Simulation summary

r2SCAN+rVV10 predicts that Mg3AsSb (Pmm2) has a calculated band gap of 0.81 eV.
PBEsol predicts that the (110) surface of zinc-blende InSb (F-43m) (13.8 Å film) has a calculated band gap of 0.51 eV. As measured, bulk InSb (zincblende, F-43m) has a band gap of 0.18 eV (298 K).
PBEsol gives the (001) face of fcc In (16.4 Å film) a calculated band gap of 0.00 eV. Experiment gives bulk In (I4/mmm) a band gap of 0 eV (a metal, no gap).
SCAN predicts that a (111) film of Rh (about 9 Å thick, with Cu for the outermost Rh) has a calculated band gap of 0.00 eV.
LDA gives the (001) surface of FeTeS (P21/c) (8.9 Å film) (remark: doubtful) a calculated band gap of 0.00 eV.
r2SCANh gives ordered Mg0.25Cd0.25Zn0.375Hg0.125Te (Cm) a calculated band gap of 1.88 eV.
r2SCAN+rVV10 gives an isolated sheet of Ti2Te2P (R-3m) (3 layers) a calculated band gap of 0.00 eV. As measured, bulk Ti2Te2P (rhombohedral tetradymite type, R-3m) has a band gap of 0 eV (metallic, no gap).
PBEsol predicts that the (100) face of TaAsP (C2/m) (12.1 Å film) has a calculated band gap of 0.00 eV.
PBE predicts that the (11-20) face of alpha-GaLiO2 (7.3 Å film) has a calculated band gap of 2.46 eV. As measured, bulk GaLiO2 (Pna21) has a band gap of 5.6 eV (powder, optical band gap).
HSE06@PBE gives the (11-20) face of ZnLiSb (P63mc) (6.5 Å film) a calculated band gap of 0.75 eV.
PBEsol+D3(BJ) predicts that the (100) surface of HgZnF4 (Cmmm) (10.5 Å film) has a calculated band gap of 1.70 eV.
PBEsol predicts that an isolated sheet of orthorhombic GeS (Pnma) (4 layers) has a calculated band gap of 1.24 eV. Experiment gives GeS (Pnma) a band gap of 1.6 eV (nanostructure, 60 layers, absorption edge).
PBE gives ilmenite-type TiZnO3 (R-3) a calculated band gap of 3.11 eV. When it is measured, the band gap is 3.06 eV.
r2SCAN predicts that wurtzite InAs (P63mc) (remark: doubtful: the gap is so narrow that the bands may be crossed or inverted) has a calculated band gap of 0.14 eV. Experimentally, InAs (wurtzite, P63mc) has a band gap of 0.48 eV (nanostructure, 10 K, polarized photocurrent spectroscopy).
LDA gives a sheet of PbSiAsSb (R3m) (2 layers) a calculated band gap of 0.00 eV.
GW (G0W0@PBEsol) predicts that trigonal SbI3 has a calculated band gap of 2.71 eV. As measured, it has a band gap of 2.1 eV (single crystal, 295 K, optical absorption).
r2SCAN0 predicts that TiO2 (P3221) has a calculated band gap of 6.10 eV. Experiment gives TiO2 (phase not stated) a band gap of 3.2 eV (bulk).
r2SCAN predicts that Al6InYO12 (P1) has a calculated band gap of 4.36 eV.
WC predicts that the (11-20) surface of GaAlN2 (R3m) (7.9 Å film) has a calculated band gap of 1.82 eV.
PBE predicts that ReW2Mo (Ama2) has a calculated band gap of 0.00 eV.
PBE predicts that the (10-10) surface of NbC (P63/mmc) (9.6 Å film) has a calculated band gap of 0.00 eV. In the lab, bulk NbC (phase not stated) shows a band gap of 0 eV (a metal, no gap).
PBE predicts that the (100) face of NbTaO5 (Pmn21) (3.8 Å film) has a calculated band gap of 2.71 eV.
HSE06@PBE predicts that the (100) face of β-NaFeO2-type ZnGeN2 (8.1 Å film) has a calculated band gap of 2.32 eV. Experiment gives bulk ZnGeN2 (Pna21) a band gap of 3.3 eV (approximate value).
PBEsol predicts that ordered Hf0.5Zr0.5SeTe (Pm) has a calculated band gap of 0.00 eV.
PBEsol predicts that the (11-20) face of ordered Zr0.5Ti0.5N (P-6m2) (9.2 Å film) has a calculated band gap of 0.00 eV.
PBE+D3 predicts that the (110) face of B3 MgTe (16.1 Å film) has a calculated band gap of 2.16 eV. When bulk MgTe (F-43m) is measured, the band gap is 3.6 eV.
HSE06@PBE gives Cd6Se3TeS2 (Cm) a calculated band gap of 1.46 eV.
revPBE gives the (11-20) face of NbNaO2 (P63/mmc) (4.5 Å film) (remark: doubtful: so small a gap may close between the k-points) a calculated band gap of 0.04 eV.
LDA gives a sheet of BiSbSeTe2 (R3m) (2 layers) a calculated band gap of 0.38 eV.
PBE0@PBE predicts that the (100) face of ordered Si0.5Ge0.5 (I-4m2) (5.9 Å film, hydrogen-capped) has a calculated band gap of 2.78 eV. Measurements on Si0.5Ge0.5 (alloy, amorphous) find an optical gap of 1.43 eV (film, hydrogenated a-Si,Ge:H, about 50 at.% Ge, magnetron sputtered, Tauc plot).
PBE predicts that the (11-20) surface of Zn5S4Se (R3m) (5.8 Å film) has a calculated band gap of 2.31 eV.
r2SCAN gives an isolated sheet of SnGeBiSb3Se8 (remark: doubtful: the gap is so narrow that the bands may be crossed or inverted) a calculated band gap of 0.12 eV.